DFT results

Task: estimate the DFT-r2SCAN result for IrAl₂Nb in P4/mmm, No. 123.
Answer: minimum optical phonon frequency ω_min at the Γ point (imaginary modes negative) 105.8 1/cm

Task: estimate the DFT-PBEsol result for ScInAlN3 in P3m1 (+1% uniaxial strain along [0001]) (remark: without LO-TO splitting).
Answer: highest-frequency Γ mode without LO–TO splitting 658 1/cm

Q: What does DFT-PBEsol give for TaAs2 in I4/mmm?
A: The ΔHf is -0.3 eV per atom.

Q: What does DFT-r2SCAN give for iridium (external pressure of 2.5 GPa)?
A: The N(E) within ~0.2 eV of EF is 0.868 states/eV per atom, the average Fermi velocity is 8.248 10⁵ m/s, the polarization-averaged intraband plasma energy is 10.85 eV and the direction-averaged ρλ is 3.722 10⁻¹⁶ Ω m².
Measurements on Ir (Fm-3m) find a product of resistivity and mean free path of 3.8 10⁻¹⁶ Ω m² (film, 295 K, by Fuchs' model, Fuchs-Sondheimer fit of resistivity against thickness).

Q: What does DFT-PBEsol give for 2H-germanium (external pressure of 3 GPa)?
A: The Hill-averaged shear modulus GH is 48.84 GPa, the Young's modulus (Voigt–Reuss–Hill average) is 122.2 GPa, the elastic modulus C11 is 152.5 GPa, the elastic modulus C12 is 50.87 GPa, the elastic modulus C13 is 37.40 GPa and the elastic modulus C33 is 180.2 GPa.
Measurements on Ge (Fd-3m) find a shear modulus of 54.5 GPa (isotropic aggregate from single-crystal elastic constants). Measurements on Ge (Fd-3m) at ambient pressure find a Young's modulus of 138 GPa.

Q: What does PET-OMat-S (machine-learned potential) give for rubidium dichloroiodate in R3̄m, No. 166?
A: The ΔHf is -1.3 eV per atom.
In the lab, RbICl2 (Pnma) shows a formation enthalpy of -491.3 kJ/mol (powder, reaction calorimetry with aqueous silver nitrate).

Q: What does PET-OMAD-S (machine-learned potential) give for HfSiC₂ in P3m1, No. 156?
A: The cell volume per atom is 13 Å³ per atom.

Task: estimate the DFT-PBE result for B2 PdBe.
Answer: N(E) within ~0.2 eV of EF 0.418 states/eV per atom, average Fermi velocity 6.003 10⁵ m/s, Hill-averaged shear modulus GH 64.88 GPa, Young's modulus (Voigt–Reuss–Hill average) 173.3 GPa, elastic modulus C11 239.6 GPa and elastic modulus C12 143.7 GPa

Task: estimate the MACE-MPA-0 (machine-learned potential) result for NaCl-type calcium monosulfide ((001) plane strained biaxially by +2.4%, remaining dimensions unchanged).
Answer: E(ε) − E(0) 11.36 meV atom⁻¹ and half-trace of the in-plane stress tensor (compression negative) 3.035 GPa

Q: What does DFT-r2SCAN give for Pd₂La in P6/mmm, No. 191?
A: The ΔHf is -0.8 eV per atom.

Task: estimate the r2SCAN+D3(BJ) result for B4C3 in R-3m.
Answer: cell volume per atom 6 Å³ per atom

Q: What does DFT-PBEsol give for ZnCa₂N₂ in I4/mmm, No. 139 ((001) plane strained biaxially by +0.8%)?
A: The strain along the (001) plane normal is -0.287 %.

Task: estimate the DFT-PBE result for CsCl-type cobalt monoaluminide (remark: doubtful).
Answer: N(E) within ~0.4 eV of EF 0.422 states/eV per atom

Task: estimate the DFT-PBEsol result for hcp Zn in P63/mmc (+2.4% uniaxial strain along [11-20]).
Answer: electron-phonon interaction constant lambda 0.442 and mean free path of electrons at 300 K 15.33 nm
Experiment gives unstrained Zn (P63/mmc) an electron–phonon coupling constant of 0.38 (by McMillan's formula, from measured Tc with mu* = 0.13).

Q: What does r2SCAN+rVV10 give for ordered AgAl₀.₅In₀.₅Te₂ in I4̄, No. 82?
A: The harmonic average of the effective mass of holes over crystal directions is 0.256 m_e.

Task: estimate the PET-MAD-S 1.6 (machine-learned potential) result for Pd₂AuSbSn in P3m1, No. 156.
Answer: minimum optical phonon frequency ω_min at the Γ point (imaginary modes negative) 40.44 1/cm

Q: What does PET-OMAD-S (machine-learned potential) give for Pb₃MgS₄ in Pm3̄m, No. 221?
A: The Hill-averaged shear modulus GH is 30.32 GPa, the Young's modulus (Voigt–Reuss–Hill average) is 77.63 GPa, the highest zone-center phonon frequency of the computed cell is 156.2 1/cm, the Hill-averaged Poisson ratio is 0.280, the longitudinal acoustic velocity (polycrystalline average) is 3.859 km s⁻¹ and the vt (polycrystal) is 2.132 km s⁻¹.

Task: estimate the DFT-r2SCAN result for α-scandium (external pressure of 4.5 GPa).
Answer: cell volume per atom 23 Å³ per atom
Measurements on Sc (P63/mmc) at ambient pressure find a volume of 24.97 Å³/atom (diffraction).

Task: estimate the HSE06@PBE result for Mg2PI in R-3m.
Answer: computed direct gap Eg,dir 2.251 eV

Task: estimate the DFT-PBEsol result for AlB2-type MgB2 in P6/mmm (-1.5% uniaxial strain along [11-20]).
Answer: N(E) within ~0.2 eV of EF 0.229 states/eV per atom, average Fermi velocity 8.564 10⁵ m/s, polarization-averaged intraband plasma energy 7.156 eV, direction-averaged ρλ 8.862 10⁻¹⁶ Ω m², E(ε) − E(0) 2.698 meV atom⁻¹ and uniaxial stress (tension positive) -6.296 GPa
In the lab, unstrained MgB2 (P6/mmm) shows a plasma energy of 6.3 eV (in the basal plane, 295 K, ellipsometry and reflectivity).

Q: What does DFT-PBEsol give for Zn₂CaAs₂ in P3̄m1, No. 164 (external pressure of 6 GPa) (remark: without LO-TO splitting)?
A: The highest-frequency Γ mode without LO–TO splitting is 238 1/cm.

Q: What does vdW-DF-C09 give for AlNbCO in P3m1?
A: The computed band gap is 0.0 eV.

Task: estimate the DFT-PBEsol result for Mo2CGe in P-6m2.
Answer: bulk modulus B 263 GPa

Q: What does DFT-PBE give for Rb₄Br₃F in Pm3̄m, No. 221?
A: The cell volume per atom is 40 Å³ per atom.